Computed values

With GAM, we obtain for Ga3PAs2 (P3m1) a volume of 23 Å³/atom.
Calculations on Cd2HgZnSe4 (Cm) (+0.8% biaxial strain in the (001) plane) with r2SCAN (remark: without LO-TO splitting) yield a highest zone-center phonon frequency of 202 cm-1.
With r2SCAN+rVV10, we obtain for AuAlSe2 (C2/c) (remark: doubtful: it includes the strain energy of another functional's geometry) a formation energy of -0.6 eV/atom.
With SevenNet-l3i5 (machine-learned potential), we obtain for Na2InBiCl6 (R3) (remark: without LO-TO splitting) a highest zone-center phonon frequency of 229 cm-1.
With r2SCAN, we obtain for SrNiSeO6 (P312) (at 2 GPa) a static dielectric constant of 10.
With PBEsol+D3(BJ), we obtain for Cu3N (Pm-3m) (+2.25% biaxial strain in the (001) plane) an energy relative to the unstrained cell of 13.88 meV/atom and a mean in-plane stress, positive in tension of 7.289 GPa.
With rVV10, we obtain for TlBr2I (C2/m) a formation energy of -0.8 eV/atom.
With r2SCAN, we obtain for ZrTiPt2Si2 (P-4m2) a volume of 18 Å³/atom.
Calculations on CoGe2 (Cmce) with PET-MAD-S 1.6 (machine-learned potential) yield a lowest optical phonon at the zone centre (negative if imaginary) of 111.6 cm⁻¹.
With r2SCAN, we obtain for Ba2SnGe (Amm2) (remark: doubtful) a phonon-limited resistivity at 300 K of 71 μΩ cm.
Calculations on NiMn (R-3m) with PBEsol yield a calculated band gap of 0.0 eV. As measured, NiMn (L1_0, P4/mmm) has a band gap of 0 eV (a metal, no gap).
With rMS-RPBEl, we obtain for L21 Co2FeAl (-1% biaxial strain in the (001) plane) a density of states within about 0.2 eV of the Fermi level of 0.208 states/eV per atom, a mean Fermi velocity of 7.489 10⁵ m/s, a spin polarisation near the Fermi level of 97.04 % and a largest spin moment on one atom of 2.795 μB. When CoFe0.5Al0.5 (Pm-3m) is measured, the ordered moment is 2.68 μB (film, 10 nm, for Fe, 300 K, XMCD sum rules).
With PBEsol, we obtain for orthorhombic LaGaO3 (Pnma) (+3.6% shear strain between [100] and [010]) (remark: without LO-TO splitting) a highest zone-center phonon frequency of 687 cm-1.
Calculations on Cu3Au-type Pt3In (+3.6% uniaxial strain along [001], other dimensions held) with r2SCAN yield a density of states within about 0.2 eV of the Fermi level of 0.774 states/eV per atom, a mean Fermi velocity of 3.908 10⁵ m/s, an energy relative to the unstrained cell of 17.98 meV/atom and a uniaxial stress, positive in tension of 9.323 GPa.
Calculations on BaSrAg2S2Se (Cm) (at 1 GPa) with r2SCAN yield a lattice constant a of 14.65 Å, a lattice constant b of 4.379 Å, a lattice constant c of 6.070 Å, a density of 5.242 g/cm³, a mean distance to the nearest neighbour of 2.687 Å and a shortest distance from Se to its first shell of neighbours of 2.677 Å.
Calculations on NbRuZn2 (P4/mmm) with HSE06 yield a density of states within about 0.2 eV of the Fermi level of 0.456 states/eV per atom and a mean Fermi velocity of 6.445 10⁵ m/s.